Calculated properties

Compound  Space group  System  Method  Result  measured
ZrCS  C2/m  +2% biaxial strain parallel to (001)  r2SCAN  average DOS within approximately ±0.2 eV of the Fermi level 0.205 states/eV per atom  -
NaMnP  P4/nmm  -1.5% biaxial strain in (100), no Poisson relaxation  PBEsol  average DOS within approximately ±0.2 eV of the Fermi level 0.492 states/eV per atom; spin polarization P close to the Fermi level -30.44 %; highest spin moment of any atom 1.287 Bohr magnetons; E_strain 2.314 meV atom⁻¹; ⟨σ_∥⟩ (tension positive) -1.721 GPa  unstrained NaMnP (P4/nmm): ordered moment 3.63 μB (for Mn, at 15 K, by neutron diffraction)
Ni2SbTe2  P6_3/mmc  -  LDA  average DOS within approximately ±0.2 eV of the Fermi level 0.526 states/eV per atom  -
CeAuSn  P6_3mc  uniaxially strained by +1% along [0001]  RPBE  average DOS within approximately ±0.2 eV of the Fermi level 2.423 states/eV per atom; spin polarization P close to the Fermi level 95.61 %; highest spin moment of any atom 0.784 Bohr magnetons  -